{"formula": "TiRu", "sg": "Pnma", "expt.": "TiRu (Pm-3m): formation enthalpy -154 kJ/mol (by calorimetry)", "xc": "PET-OMat-S (machine-learned potential)", "E_form [eV per atom]": -0.41}
{"formula": "Ti2CO", "sg": "R3m", "xc": "MACE-MPA-0 (machine-learned potential)", "E_form [eV per atom]": -1.77}
{"formula": "GaAl4P5", "sg": "I-4m2", "xc": "PET-OMAD-S (machine-learned potential)", "E_form [eV per atom]": -0.53}
{"formula": "MgYAlSi2", "sg": "P3m1", "xc": "GGA-PBEsol", "E_form [eV per atom]": -0.39}
{"formula": "Cs4PdPtH4", "sg": "Cmmm", "xc": "r²SCAN", "E_form [eV per atom]": -0.35}
{"formula": "In2S2Se", "sg": "R-3m", "xc": "vdW-DF-cx", "E_form [eV per atom]": -0.65}
{"formula": "ordered Mg2In0.5Ga0.5PN4", "sg": "Pm", "xc": "MACE-MPA-0 (machine-learned potential)", "E_form [eV per atom]": -0.78}
{"formula": "ordered TaSi0.5Ge0.5", "sg": "P2/m", "xc": "N12", "E_form [eV per atom]": -0.33}
{"formula": "Mo8CrW", "sg": "P-1", "xc": "HSE", "E_form [eV per atom]": 0.14}
{"formula": "ZrNbCN", "sg": "P4/mmm", "xc": "WC", "E_form [eV per atom]": -1.24}
{"formula": "ordered SnS1.25Se0.75", "sg": "Pm", "xc": "r2SCAN+D3(BJ)-ATM+SOC", "E_form [eV per atom]": -0.52}
{"formula": "NaCaSb", "sg": "F-43m", "xc": "DFT-LDA", "E_form [eV per atom]": -0.82}
{"formula": "ordered Sb2Se0.5Te2.5", "sg": "R-3m", "xc": "r2SCAN+rVV10", "E_form [eV per atom]": -0.16}
{"formula": "CaZnOTe", "sg": "P6_3mc", "xc": "r²SCAN", "E_form [eV per atom]": -1.79}
{"formula": "Sn3Pb3C4Ge2", "sg": "Cm", "xc": "PET-MAD-S 1.6 (machine-learned potential)", "E_form [eV per atom]": 0.87}
{"formula": "LaAs2O4I", "sg": "P4/mmm", "xc": "SCAN", "E_form [eV per atom]": -1.77}
{"formula": "Ta2WCN2", "sg": "Amm2", "xc": "HSE", "remark": "doubtful: it includes the strain energy of another functional's geometry", "E_form [eV per atom]": -0.90}
{"formula": "MgGa2Se4", "sg": "P-42m", "xc": "DFT-LDA", "E_form [eV per atom]": -0.73}
{"formula": "V4SiTe8", "sg": "F-43m", "xc": "rMS-RPBEl", "remark": "doubtful: it includes the strain energy of another functional's geometry", "E_form [eV per atom]": -0.30}
{"formula": "kiddcreekite (Cu6SnWS8)", "xc": "PET-MAD-S 1.6 (machine-learned potential)", "E_form [eV per atom]": -0.51}
{"formula": "TbNbSi", "sg": "P4/nmm", "xc": "GGA-PBEsol", "E_form [eV per atom]": -0.65}
{"formula": "TiNbSi4", "sg": "F222", "xc": "PET-OMat-S (machine-learned potential)", "E_form [eV per atom]": -0.55}
{"formula": "PbSi4C", "sg": "Imm2", "xc": "GGA-PBEsol", "E_form [eV per atom]": 0.48}
{"formula": "Y3Pt2CuAl3", "sg": "P-62m", "xc": "MACE-MPA-0 (machine-learned potential)", "E_form [eV per atom]": -0.91}
{"formula": "ordered V3Mo1.5W0.5", "sg": "Amm2", "xc": "GGA-PBEsol", "E_form [eV per atom]": -0.10}
{"formula": "TiIrCoGe", "sg": "I-4m2", "xc": "r2SCAN+rVV10", "E_form [eV per atom]": -0.55}
{"formula": "Ti2WGe2Si4", "sg": "C222", "xc": "DFT-LDA", "E_form [eV per atom]": -0.51}
{"formula": "Zr2Ta3Ir", "sg": "R-3m", "xc": "HSE", "remark": "doubtful: it includes the strain energy of another functional's geometry", "E_form [eV per atom]": -0.48}
{"formula": "Hf2W3VC6", "sg": "P3m1", "xc": "SG4", "E_form [eV per atom]": -0.37}
{"formula": "RaB2H6", "sg": "R3m", "xc": "GGA-PBEsol", "E_form [eV per atom]": -0.38}
{"formula": "Li4Al3", "sg": "Immm", "xc": "r²SCAN", "E_form [eV per atom]": -0.10}
{"formula": "Zn4IrCu", "sg": "I4/mmm", "xc": "GGA-PBEsol", "E_form [eV per atom]": -0.17}